DFT results

| crystal | symmetry | case | functional | remark | result | experiment |
|---|---|---|---|---|---|---|
| CdCoO2 | Pmc21, no. 26 | - | PET-OMat-S (machine-learned potential) | - | bulk modulus B 106 GPa | - |
| SnSi2Ge3 | C222 | - | GFN1-xTB (tight binding) | - | Voigt–Reuss–Hill shear modulus 31.86 GPa; polycrystalline Young's modulus (Hill) 83.55 GPa | - |
| AgRu | P-6m2, no. 187 | - | DFT (PBEsol) | - | net magnetization 0.09 Bohr magnetons per atom | - |
| Cd2Zn3Se4Te | Imm2 | +3% biaxial strain in the (001) plane | Stillinger-Weber (force field) | - | volume per atom 26.5 Å³ per atom | - |
| ordered Ga0.5Al0.5As | Ima2, no. 46 | - | revPBE | doubtful: it includes the strain energy of another functional's geometry | formation enthalpy -0.42 eV per atom | - |
| PbBi2ZrO6 | I-42m, no. 121 | - | SevenNet-l3i5 (machine-learned potential) | - | volume per atom 16.3 Å³ per atom | - |
| HfSiC2 | R3m | +2% biaxial strain in the (0001) plane | DFT (PBEsol) | - | lattice strain Δd/d0 of the (0001) planes -1.093 % | - |
| TlPbI3 | Pm-3m, no. 221 | - | MACE-MPA-0+D3(BJ) (machine-learned potential) | - | bulk modulus B 21 GPa | - |
| Pd2Cu2InSnBi2 | P3m1, no. 156 | +1.12% shear strain between [1-100] and [0001] | r2SCAN meta-GGA | - | mean nearest-neighbour distance 2.685 Å; distance from bismuth to the closest atom in its first coordination shell 2.750 Å; longest Bi–neighbour distance in the first coordination sphere 2.842 Å | - |
| rock-salt SrTe | Fm-3m | +2.4% uniaxial strain along [001] | rSCAN | - | calculated direct band gap 2.866 eV | unstrained SrTe (Fm-3m): smallest direct gap 3.6 eV (optical spectroscopy) |
| ordered W0.4Mo0.6 | Fmmm, no. 69 | - | PET-OMAD-S (machine-learned potential) | - | volume per atom 15.5 Å³ per atom | - |
| Li2MnO2 | P-3m1 | - | DFT (PBE) | - | net magnetization 1.00 Bohr magnetons per atom | - |
| ordered Sc0.5Al0.5N | P3m1, no. 156 | - | DFT (PBEsol) | without LO-TO splitting | highest optical phonon frequency at Γ 662 cm-1 | - |
| PbSi3C2Ge2 | Cmm2, no. 35 | - | PET-MAD-S 1.6 (machine-learned potential) | - | formation enthalpy 0.46 eV per atom | - |
| HfMoPb2S4 | P-6m2, no. 187 | +1.5% uniaxial strain along [1-100] | rev-vdW-DF2 | - | density of states N(E) averaged over approximately EF ± 0.2 eV 0.541 states/eV per atom; E_strained − E_unstrained 1.729 meV atom⁻¹; tension-positive uniaxial stress 1.604 GPa | - |
| L1₂-ordered Pt3Ag | - | +1% biaxial strain in the (110) plane | DFT-LDA | - | density of states N(E) averaged over approximately EF ± 0.2 eV 0.866 states/eV per atom; E_strained − E_unstrained 3.424 meV atom⁻¹; average in-plane stress (tensile positive) 3.748 GPa | - |
| Cu2GeO2 | C2/c | - | SCAN | doubtful | orientationally averaged effective hole mass (harmonic average) 1.412 m_0 | - |
| FeAs | P63/mmc, no. 194 | started as P63/mmc | MS2 | - | density of states N(E) averaged over approximately EF ± 0.2 eV 0.678 states/eV per atom; average vF 4.077 10⁵ m/s; spin polarisation near the Fermi level -7.78 %; maximum site-projected spin moment 0.712 μ_B | FeAs (orthorhombic MnP-type, Pnma): ordered moment 0.5 μB (powder, for Fe, 12 K, neutron diffraction) |
| rock-salt CdSe | - | - | PBEsol+SOC | - | volume per atom 22.4 Å³ per atom | CdSe (P63mc): volume 28.05 Å³/atom (diffraction) |
| TaWSe4 | C2/m, no. 12 | +3% biaxial strain in the (100) plane, other dimensions held | optB88-vdW | doubtful | density of states N(E) averaged over approximately EF ± 0.4 eV 0.459 states/eV per atom | - |
| Cu3Ag3Sn2 | Pm, no. 6 | - | DFT (PBEsol) | - | mean Cu-site bond distance (CN = 12) 2.822 Å | - |
| ordered In0.25Ga0.25Al0.5P | R3m, no. 160 | -3% biaxial strain in the (0001) plane, other dimensions held | DFT (PBEsol) | - | E_strained − E_unstrained 25.30 meV atom⁻¹; average in-plane stress (tensile positive) -6.672 GPa | - |
| ordered Ga0.6Al0.4P0.2As0.8 | R3m, no. 160 | -2% uniaxial strain along [0001] | GFN1-xTB (tight binding) | - | E_strained − E_unstrained 2.855 meV atom⁻¹; tension-positive uniaxial stress -2.009 GPa | - |
| β-Si3N4 | - | started as P63/m | non-SCC DFTB (tight binding) | - | volume per atom 10.5 Å³ per atom | volume 10.39 Å³/atom (200 K, diffraction) |
| TlGaTi2S6 | Pmm2, no. 25 | -0.5% uniaxial strain along [100] | DFT (PBEsol) | - | E_strained − E_unstrained 0.148 meV atom⁻¹; tension-positive uniaxial stress -0.406 GPa | - |
| rhombohedral Al4C3 | - | +4.5% biaxial strain in the (0001) plane | HSE06 hybrid DFT | - | calculated band-gap energy 1.97 eV | unstrained Al4C3 (R-3m): band gap 3.0 eV (approximate value) |
| FePtNi6 | Pmm2 | +2% biaxial strain in the (010) plane | DFT (PBEsol) | - | calculated band-gap energy 0.00 eV | - |
| hexagonal Laves phase NbFe2 | - | +2% biaxial strain in the (0001) plane | DFT (PBEsol) | - | net magnetization 0.81 Bohr magnetons per atom | - |
| hcp Ag | - | +1.5% biaxial strain in the (0001) plane | DFT (PBEsol) | - | lowest zone-centre optic mode frequency (negative when imaginary) 76.39 cm-1 | - |
| zinc-blende ZnSe | F-43m | -3% biaxial strain in the (001) plane | Stillinger-Weber (force field) | - | volume per atom 22.1 Å³ per atom | unstrained ZnSe (F-43m): volume 22.55 Å³/atom (diffraction) |
| ordered Sc0.6In0.4N | C2/m, no. 12 | - | MACE-MPA-0 (machine-learned potential) | - | volume per atom 12.1 Å³ per atom | - |
| SnSi3Ge4 | R3m | -1.2% biaxial strain in the (10-10) plane | GFN1-xTB (tight binding) | - | density of states N(E) averaged over approximately EF ± 0.2 eV 0.050 states/eV per atom; E_strained − E_unstrained 2.853 meV atom⁻¹; average in-plane stress (tensile positive) -1.545 GPa | - |